According to PBEsol, cubic copper(I) antimonide (space group Pm3̄m, No. 221) has a density of states within about 0.2 eV of the Fermi level of 0.275 states/eV per atom and a mean Fermi velocity of 10.02 10⁵ m/s.

At the HSE06 level, Ti2Co3Al (space group P4/mmm) (remark: doubtful) shows a density of states within about 0.2 eV of the Fermi level of 0.264 states/eV per atom, a spin polarisation near the Fermi level of 68.23 % and a largest spin moment on one atom of 1.577 μB.

According to PBEsol, Nb2Pd (space group P4/nmm) has a density of states within about 0.2 eV of the Fermi level of 0.832 states/eV per atom.

At the HSE06 level, rhombohedral Al₄Co₂IrPt (space group R3̄m, No. 166) shows a density of states within about 0.2 eV of the Fermi level of 0.219 states/eV per atom, a spin polarisation near the Fermi level of 3.30 % and a largest spin moment on one atom of 1.554 μB.

According to LDA, bcc elemental tin (space group Im3̄m, No. 229) (at a pressure of 3 GPa) has a density of states within about 0.2 eV of the Fermi level of 0.564 states/eV per atom and a mean Fermi velocity of 15.02 10⁵ m/s.

At the LAK level, monoclinic CrP₈W (space group C2, No. 5) shows a density of states within about 0.2 eV of the Fermi level of 0.082 states/eV per atom.

At the TM level, Ta (space group Fd-3m) shows a density of states within about 0.2 eV of the Fermi level of 1.086 states/eV per atom.

According to LAK, tetragonal HfNi₂Si₂ (space group I4/mmm, No. 139) (+1.5% axial strain along [100] at fixed cross-section) has a density of states within about 0.2 eV of the Fermi level of 0.489 states/eV per atom.

At the r2SCAN level, rock-salt gallium monophosphide shows a density of states within about 0.2 eV of the Fermi level of 0.508 states/eV per atom and a mean Fermi velocity of 8.078 10⁵ m/s.

According to LAK, tetragonal Ir₂LaSiSn (space group I4mm, No. 107) (keeping the LaIr₂GeSi lattice) has a density of states within about 0.2 eV of the Fermi level of 0.305 states/eV per atom.

According to LAK, hexagonal Al₃Cu₂Hf₃Ir (space group P6̄2m, No. 189) (at a pressure of 12 GPa) has a density of states within about 0.2 eV of the Fermi level of 0.533 states/eV per atom.

According to PBEsol, CsCl-type yttrium monoantimonide (space group Pm3̄m, No. 221) has a density of states within about 0.2 eV of the Fermi level of 0.964 states/eV per atom.

According to MS0, Al3CoNi (space group P3m1) has a density of states within about 0.2 eV of the Fermi level of 0.575 states/eV per atom.

At the OFR2 level, rhombohedral Cr₃Ge₂V₃ (space group R32, No. 155) (under biaxial strain of +1.6% in the (0001) plane) shows a density of states within about 0.2 eV of the Fermi level of 0.523 states/eV per atom.

At the r2SCAN level, Co3Ni2Si5 (space group C2/m) shows a density of states within about 0.2 eV of the Fermi level of 0.442 states/eV per atom.

According to PBEsol, hcp cobalt metal (space group P6₃/mmc, No. 194) (uniaxially strained by -2.4% along [11̄00]) has a density of states within about 0.2 eV of the Fermi level of 0.860 states/eV per atom, a spin polarisation near the Fermi level of -62.41 %, a largest spin moment on one atom of 1.553 μB, an energy relative to the unstrained cell of 6.384 meV/atom and a uniaxial stress, positive in tension of -7.946 GPa. Experiment gives unstrained Co (P63/mmc) an ordered moment of 1.71 μB (powder, for Co).

According to r2SCAN+SOC, cubic CoMoTaTi (space group F4̄3m, No. 216) has a density of states within about 0.2 eV of the Fermi level of 0.526 states/eV per atom.

At the SOGGA11 level, monoclinic Cu₄MnSeTe₃ (space group Cm, No. 8) shows a density of states within about 0.2 eV of the Fermi level of 0.385 states/eV per atom, a spin polarisation near the Fermi level of 54.79 % and a largest spin moment on one atom of 3.320 μB.

At the MS2 level, TaNi3 (space group Pm-3m) (on the lattice of TaRh3) shows a density of states within about 0.2 eV of the Fermi level of 1.453 states/eV per atom, a mean Fermi velocity of 1.186 10⁵ m/s, a spin polarisation near the Fermi level of 72.25 % and a largest spin moment on one atom of 0.243 μB.

At the AM05 level, tetragonal Cu₃Ga₄PdY₂ (space group P4̄m2, No. 115) shows a density of states within about 0.2 eV of the Fermi level of 0.493 states/eV per atom.

According to HISS+SOC, tetragonal GeHf₂ (space group I4/mcm, No. 140) (under biaxial strain of +1.6% in the (110) plane) (remark: doubtful) has a density of states within about 0.2 eV of the Fermi level of 0.344 states/eV per atom.

According to r2SCAN, monoclinic tungsten diphosphide (space group C2/m, No. 12) (+1.12% shear, axes [010] and [100]) has a density of states within about 0.2 eV of the Fermi level of 0.271 states/eV per atom, an energy relative to the unstrained cell of 0.701 meV/atom and a shear stress of 1.359 GPa.

At the HSE06 level, orthorhombic B₄VW (space group Pmmm, No. 47) (uniaxially strained by +1% along [100]) shows a density of states within about 0.2 eV of the Fermi level of 0.307 states/eV per atom, an energy relative to the unstrained cell of 1.591 meV/atom and a uniaxial stress, positive in tension of 6.048 GPa.

According to AM05, BaTi2AlO6 (space group Cm) has a density of states within about 0.2 eV of the Fermi level of 0.319 states/eV per atom, a spin polarisation near the Fermi level of 73.38 % and a largest spin moment on one atom of 0.618 μB.

According to PBEsol, orthorhombic BaF₅Pd (space group Immm, No. 71) (under biaxial strain of +0.5% in the (001) plane) has a density of states within about 0.2 eV of the Fermi level of 0.087 states/eV per atom, an energy relative to the unstrained cell of 0.416 meV/atom and a mean in-plane stress, positive in tension of 0.799 GPa.

According to PBEsol, orthorhombic AsIrLaPRu (space group C222, No. 21) has a density of states within about 0.2 eV of the Fermi level of 0.470 states/eV per atom.

At the r2SCAN level, tetragonal CrNb₅W₄ (space group P4/mmm, No. 123) shows a density of states within about 0.2 eV of the Fermi level of 0.744 states/eV per atom, a shear modulus (Hill average) of 61.42 GPa, a Young's modulus (Hill average) of 169.5 GPa, an elastic constant C11 of 379.6 GPa, an elastic constant C12 of 167.7 GPa and an elastic constant C13 of 161.3 GPa.

According to LDA, V4RhPt (space group F-43m) (+3.6% biaxial strain in the (001) plane) has a density of states within about 0.2 eV of the Fermi level of 0.964 states/eV per atom.

According to PBEsol, tetragonal GeMnSm (space group P4/nmm, No. 129) has a density of states within about 0.2 eV of the Fermi level of 3.354 states/eV per atom, a spin polarisation near the Fermi level of 66.55 % and a largest spin moment on one atom of 5.486 μB.

At the LAK level, trigonal CuGe₂S₃ (space group P3̄m1, No. 164) shows a density of states within about 0.2 eV of the Fermi level of 0.420 states/eV per atom.

According to HSE06, Ta3W3Ti2 (space group Immm) (at 4 GPa) has a density of states within about 0.2 eV of the Fermi level of 0.677 states/eV per atom.

According to LDA, tetragonal CoPd₂Pt₂ (space group I4/mmm, No. 139) has a density of states within about 0.2 eV of the Fermi level of 1.302 states/eV per atom, a spin polarisation near the Fermi level of -15.33 % and a largest spin moment on one atom of 1.990 μB.